At the BEEF-vdW level, gold on a lattice site in rhombohedral Sb (site fraction 1/32) shows a DOS near E_F (about ±0.4 eV) of 0.297 states/eV per atom.

At the r²SCAN+D3(BJ) level, Ti2NbSi6 [C222] shows an E_form of -0.6 eV per atom.

According to HSE, the (100) face of Cu3Ba2O5 [Cmmm, no. 65] (5.9 Å slab) has a workfunction of 3.6 eV.

At the AM05 level, a substitutional gallium impurity at the cadmium site in CdCuAgGeSe4 [I-4, no. 82] (site fraction 1/4) shows a calculated HOMO-LUMO gap of 0.000 eV.

At the r²SCAN level, Co substituting for Mg in MgO [Fm-3m] (1 in 27) shows a total spin moment per cell of 3 Bohr magnetons and a maximum atom-resolved spin moment of 2.608 Bohr magnetons.

At the r²SCAN+SOC level, Sn4La4Zn3Mg [C2/m, no. 12] shows a V/N of 27 A^3/atom.

According to HSE06+D3, a free-standing 2D crystal of Bi3Sb3S2Te7 [P1, no. 1] (layer count 1) (remark: doubtful) has an ionization potential of 5.5 eV.

At the GGA-PBEsol level, SnGe2SiSeS7 [P1] shows a compression modulus of 20 GPa.

According to HSE, the (110) surface of Hf2Nb3TiC6 [C2/m] (9.0 Å film) has a workfunction of 3.4 eV.

At the DFT-LDA level, the (110) surface of Ru4AuAl5 [P4/mmm] (4.3 Å film) (remark: doubtful: it includes the strain energy of another functional's geometry) shows a surface energy of 2.6 J/m2.

According to BEEF-vdW, the (10-10) face of CuCs5As2 [R-3m, no. 166] (7.1 Å slab) (remark: doubtful: it includes the strain energy of another functional's geometry) has a surface energy of 0.2 J/m2.

According to TASK, the (11-20) face of CaLi4Sb2 [R-3m, no. 166] (9.3 Å slab) has an ionization potential of 3.9 eV.

Measurements on ZrO2 (P21/c) find a volume of 11.88 Å³/atom (diffraction). According to HSE, baddeleyite (ZrO2) has a V/N of 12 A^3/atom.

At the GGA-PBEsol level, the (110) surface of Ti3V2N4 [C2/m] (11.1 Å film) shows a DOS near E_F (about ±0.2 eV) of 0.521 states/eV per atom.

According to GGA-PBEsol, a neutral tin-on-silicon antisite in SnGe2Si3N8 [R-3m, no. 166] (28-atom supercell, elemental reference states) has a defect formation energy of 4.3 eV.

At the r²SCAN+rVV10 level, Ag2SnSSe2 [Cmc21] shows a V/N of 26 A^3/atom.

According to GGA-PBEsol, the (010) face of IrAsTe [Pca2_1, no. 29] (6.2 Å slab) has an ionization potential of 5.1 eV.

At the MS-PBEl level, Ag substituting for Cu in Y2CuAl3 [P3m1] (1 in 4) shows a DOS near E_F (about ±0.4 eV) of 0.472 states/eV per atom.

According to PET-OMat-S (machine-learned potential), a neutral vacancy on the tellurium sublattice (site 4 of 4) in Pb8Se3Te5 [P-4m2, no. 115] (32-atom supercell, elemental reference states) has a defect formation energy of 1.8 eV.

According to MS-PBEl, the neutral carbon interstitial in W2Si [I4/mcm, no. 140] (24-atom supercell) has a DOS near E_F (about ±0.4 eV) of 0.523 states/eV per atom.

According to AM05, a neutral In vacancy (site 3 of 5) in In2PAs [Pmm2] (32-atom cell) has a maximum atom-resolved spin moment of 0.457 Bohr magnetons.

According to r²SCAN, a free-standing 2D crystal of Ga2In2S3Se (remark: doubtful) has a conduction band minimum below the vacuum level of 4.2 eV.

At the vdW-DF-C09 level, a neutral vacancy on the tantalum sublattice in Zn2Cu3Ta [P4/mmm, no. 123] (24-atom supercell, elemental reference states) (remark: doubtful: it includes the strain energy of another functional's geometry) shows a defect formation energy of 3.0 eV.

According to r²SCAN, the (100) surface of BaSrCa2Sb2O [I4mm] (9.6 Å film) has an average nearest-neighbor distance ⟨d_NN⟩ of 2.742 angstrom, a height difference between the highest and lowest nuclei in the film of 7.743 angstrom and a shortest interatomic distance of 2.348 angstrom.

At the BLYP level, the (11-20) face of KNCO [R3m, no. 160] (12.5 Å slab) shows a conduction band minimum below the vacuum level of 1.0 eV.

At the HSE level, a neutral vacancy on the nitrogen sublattice (next to 2 Al, 2 In and 2 Sc) in AlIn2Sc4N7 [C2/m, no. 12] (42-atom supercell) shows a calculated largest gap near E_F of 1.258 eV and a calculated HOMO-LUMO gap of 0.000 eV.

According to r²SCAN, the (11-20) face of RhKSe2 [R-3m, no. 166] (7.7 Å slab) has an ionization potential of 3.8 eV.

At the GGA-PBEsol level, NbAu2 [Cmcm] shows a Θ_D (elastic) of 263.8 K.

According to GGA-PBEsol, the (100) face of Sn2Pd2Y [P4/nmm, no. 129] (8.8 Å slab) has a DOS near E_F (about ±0.2 eV) of 0.569 states/eV per atom.

According to WC, the (110) face of GaCu2Ti [Fm-3m, no. 225] (8.4 Å slab) (remark: doubtful: it includes the strain energy of another functional's geometry) has a surface energy of 1.8 J/m2.

At the r²SCAN level, a neutral vacancy on the silicon sublattice in Y6Si2PTe3 [C2/m, no. 12] (36-atom supercell) shows an average outward relaxation of the first-neighbor shell around the defect of 0.089 angstrom and a greatest distance moved by any host atom of 0.106 angstrom.

According to PET-MAD-S 1.6 (machine-learned potential), a neutral silver-on-gold antisite (next to 4 Ag and 8 Au) in AgAu2 [I4_1/amd, no. 141] (24-atom host supercell, Au-rich regime) has a defect formation energy of 0.0 eV.